First-principles data

[B3LYP] B8Na2O13 (No. 14): V/N = 11 Å³/atom; vs experiment: volume = 10.70 Å³/atom (diffraction)
[revPBE+D3] Ni3Sn4 (C2/m) (remark: D3 may have made this false): V/N = 17 Å³/atom; vs experiment: volume = 17.86 Å³/atom (diffraction)
[PBE] LuNi (No. 62): V/N = 19 Å³/atom
[r2SCANh] Ag2NbP2S8 (No. 62): V/N = 22 Å³/atom; vs experiment: volume = 20.92 Å³/atom (diffraction)